Calculated properties

| formula | symmetry | system | method | remark | result | measured |
|---|---|---|---|---|---|---|
| tetragonal YSbO₄ | I4₁/amd, #141 | - | MACE-MPA-0 (machine-learned potential) | - | VRH shear modulus G 46.63 GPa; Young's modulus E in the Hill approximation 123.5 GPa; C11 189.7 GPa; C12 55.32 GPa; C13 82.26 GPa; C33 253.0 GPa | - |
| tetragonal Al₂SnFe₃ | P4/mmm, #123 | - | GGA-PBEsol | - | calculated electronic band gap 0.0 eV | - |
| orthorhombic In₃PSb₂ | Imm2, #44 | - | r²SCAN | - | heat of formation -0.3 eV per atom | - |
| tetragonal CdPt₃ | P4/mmm, #123 | - | rev-vdW-DF2 | - | volume 16 A^3/atom | - |
| trigonal Ca₂SrF₆ | P3̄1m, #162 | (0001) plane strained biaxially by +1.6%, remaining dimensions unchanged | HISS | - | lowest zone-center optical phonon frequency (negative if imaginary) 93.12 1/cm | - |
| monoclinic Ga₂Na₂Se₃Te | C2, #5 | - | GGA-PBEsol | - | lowest zone-center optical phonon frequency (negative if imaginary) 41.32 1/cm; mean clamped-ion dielectric constant 6.015; directionally averaged long-wavelength refractive index 2.453 | - |
| orthorhombic Pd₂Nb | Immm, #71 | - | GGA-PBEsol | without LO-TO splitting | maximum zone-center phonon frequency (no LO-TO splitting) 200 1/cm | - |
| Nb3Mn | Cmmm | - | DFT-LDA | - | electronic DOS in a window of about ±0.2 eV centered on the Fermi energy 1.078 states/eV per atom; mean Fermi speed 3.759 10⁵ m/s | - |
| monoclinic Al₂CaO₄ | P2₁/m, #11 | - | MACE-MPA-0 (machine-learned potential) | - | heat of formation -3.2 eV per atom | Al2CaO4 (P21/c): formation enthalpy = -2326.3 kJ/mol (298.15 K) |
| tetragonal ZnCdMg₂Te₄ | P4̄m2, #115 | at a pressure of 1.5 GPa | SevenNet-0 (machine-learned potential) | - | volume 32 A^3/atom | - |
| triclinic H₂InBr₅ | P1, #1 | - | rVV10 | - | electron band mass 0.52 mₑ | - |
| Sr3ZnO | Pm-3m | - | GGA-PBEsol | - | C12 27.98 GPa; C44 28.09 GPa; Poisson's ratio (Hill) 0.264; longitudinal wave speed cL in a polycrystal 3.893 km s⁻¹; polycrystalline shear wave velocity 2.204 km s⁻¹; θD^el 242.4 K | - |
| tetragonal Al₄PAs₃ | P4̄m2, #115 | under biaxial strain of +3% in the (001) plane | r²SCAN | - | lowest zone-center optical phonon frequency (negative if imaginary) 93.14 1/cm; Tr(κL)/3 at 300 K 53.49 W m-1 K-1; lattice thermal conductivity perpendicular to the c axis at 300 K 60.59 W m-1 K-1; phonon thermal conductivity along the c-axis at 300 K 39.27 W m-1 K-1; lattice thermal conductivity (κxx + κyy + κzz)/3 at 300 K with one isotope per element 53.49 W m-1 K-1 | - |
| CsNa2Bi | Pmmn | -1% uniaxial strain along [010] | GGA-PBEsol | - | volume 40 A^3/atom | - |
| TaFeRh2 | P4/mmm | on the lattice of TaRuRh2 | HISS | doubtful; without LO-TO splitting | maximum zone-center phonon frequency (no LO-TO splitting) 274 1/cm | - |
| Cr2B | I4/mcm | - | r²SCAN | - | electronic DOS in a window of about ±0.4 eV centered on the Fermi energy 0.747 states/eV per atom | - |
| rhombohedral BSe | R3̄m, #166 | (0001) plane strained biaxially by +1.6%, remaining dimensions unchanged | PET-MAD-S 1.6+D3(BJ) (machine-learned potential) | without LO-TO splitting | maximum zone-center phonon frequency (no LO-TO splitting) 1002 1/cm | - |
| vacancy-ordered double perovskite SnRb₂Cl₆ | - | -2% axial strain in the [001] direction | RS-DDH | - | calculated direct gap Eg,dir 5.436 eV | unstrained SnRb2Cl6 (Fm-3m): optical gap = 4.42 eV (powder, diffuse reflectance) |
| trigonal In₆N₅As | P31m, #157 | - | r²SCAN | - | heat of formation -0.1 eV per atom | - |
| tetragonal CaSr₃H₈ | I4/mmm, #139 | - | HSE | without LO-TO splitting | maximum zone-center phonon frequency (no LO-TO splitting) 1052 1/cm | - |
| trigonal Os₂SrO₆ | P3̄1m, #162 | - | r²SCAN | - | lattice parameter a 5.305 Å; unit cell dimension c 5.129 Å; calculated density 7.494 g/cm^3; nearest-neighbor distance averaged over all atoms 2.012 Å; smallest first-neighbour distance of osmium 1.946 Å; longest Os bond length in the first coordination shell 1.946 Å | - |
| rhombohedral GaAl₆Sb₃As₄ | R3m, #160 | - | optB88-vdW | doubtful: the gap is so narrow that the bands may be crossed or inverted | calculated direct gap Eg,dir 0.109 eV | - |
| monoclinic Ag₂CuC₃N₃Se₃ | Cm, #8 | - | BLYP+U+D3(BJ) | - | electron band mass 0.46 mₑ | - |
| Mg7ZnGe4 | P-43m | - | DFT-LDA | - | lowest zone-center optical phonon frequency (negative if imaginary) 92.01 1/cm | - |
| tetragonal HgK₂GeSe₄ | I4̄2m, #121 | - | r²SCAN | - | volume 28 A^3/atom | - |
| CoPt8 | I4/mmm | +1.5% biaxial strain in the (001) plane | MEAM (force field) | without LO-TO splitting | maximum zone-center phonon frequency (no LO-TO splitting) 178 1/cm | - |
| orthorhombic InGaNAs | Pmn2₁, #31 | under biaxial strain of -3% in the (001) plane | HSE | - | electronic DOS in a window of about ±0.2 eV centered on the Fermi energy 0.012 states/eV per atom; elastic strain energy 15.08 meV atom⁻¹; average in-plane stress (tensile positive) -4.449 GPa | - |
| tetragonal Si₃C | P4̄m2, #115 | under biaxial strain of +1.6% in the (001) plane | DFT-LDA | - | electronic DOS in a window of about ±0.2 eV centered on the Fermi energy 0.097 states/eV per atom | - |
| tetragonal HgAg₂GeS₄ | I4̄2m, #121 | - | PET-OMat-S (machine-learned potential) | - | incompressibility 52 GPa | - |
| trigonal Rb₂CsI₃ | P3̄m1, #164 | - | GGA-PBEsol | without LO-TO splitting | maximum zone-center phonon frequency (no LO-TO splitting) 88 1/cm | - |
| Cs2RbWBr6 | Fm-3m | - | r2SCAN+D3(BJ) | - | volume 37 A^3/atom | - |
| tetragonal Zn₄CdSSe₄ | I4̄m2, #119 | - | evGW@r2SCAN | - | calculated electronic band gap 2.6 eV | - |